Calculated properties

crystal	space group	case	functional	remark	result	experiment
GaAl3N4	Cc	-	HSE	-	calculated maximum bandgap in the neighbourhood of the Fermi energy 4.495 eV; calculated HOMO-LUMO gap 4.495 eV	Al0.75Ga0.25N (alloy, wurtzite, P63mc): band gap = 5.25 eV (film, 300 K, deep-UV photoluminescence)
LaPd5Al2	I4/mmm	neutral Al vacancy defect (v_Al), 32-atom cell, from the pure elements	r²SCAN	doubtful	defect formation energy 2.46 eV	-
Ni6SnTeSe	I4mm	(100) surface, 5.6 Å film	GGA-PBEsol	doubtful: the cells may differ in a second way, such as a distortion that only some of them made, so their differences needn't come from the stated change	surface energy per unit area 1.10 J/m2	-
Y2PtGa2	C2/m	-	LDA	doubtful: it includes the strain energy of another functional's geometry	formation energy from the elements -0.95 eV/atom	-